First-principles data

Task: estimate the rVV10 result for ordered Hf0.25Zr0.5Ti0.25Te2 in P2/m.
Answer: DOS near EF (about ±0.4 eV) 0.433 states/eV per atom

Q: What does DFT (PBEsol) give for barium stannate in Pnma?
A: The atomic volume is 18.0 A^3/atom.
When BaSnO3 (Pm-3m) is measured, the volume is 13.87 Å³/atom (diffraction).